Formula; Space group; System; Theory; Result; measured
GaBP2; P3m1; +2% uniaxial strain along [1-100]; PBEsol; "lowest Γ-point phonon frequency excluding acoustic modes (imaginary reported as negative) 113.4 cm^-1; average κ_L at 300 K 48.86 W m-1 K-1; basal-plane (⊥ c) lattice thermal conductivity at T = 300 K 50.87 W m-1 K-1; c-axis lattice thermal conductivity at 300 K 44.85 W m-1 K-1; direction-averaged lattice contribution to the thermal conductivity at 300 K with every element isotopically pure 51.94 W m-1 K-1"; -
HfWS4; #187; -; r2SCAN+D3(BJ); lowest Γ-point phonon frequency excluding acoustic modes (imaginary reported as negative) 21.34 cm^-1; -
Sn2InSb; #160; -; r2SCAN; "in-plane ρ_0 × λ (⊥ c) 13.99 10⁻¹⁶ Ω m²; ρλ product along [001] 8.128 10⁻¹⁶ Ω m²"; -
In3BNSb3; #160; -; HSE06; average volume per atom 24.9 Å³/atom; -
wurtzite cadmium(II) selenide; #186; (11-20) plane strained biaxially by -0.5%; PET-OMat-S (machine-learned potential); average volume per atom 29.7 Å³/atom; unstrained CdSe (P63mc): volume 28.05 Å³/atom (diffraction)
GaBaN; #129; -; MACE-MPA-0 (machine-learned potential); average volume per atom 22.7 Å³/atom; -
TiV2Ga3; Cmmm; +2.4% uniaxial strain along [010]; r2SCAN; "mean density of states in a window of roughly ±0.2 eV centred on E_F 0.490 states/eV per atom; E(ε) − E(0) 2.808 meV atom⁻¹; applied uniaxial stress (σ > 0 for tension) 2.690 GPa"; -
BrF5 (bromine(V) fluoride); #36; pressurized to 4.5 GPa; HISS; computed E_g^dir 5.804 eV; -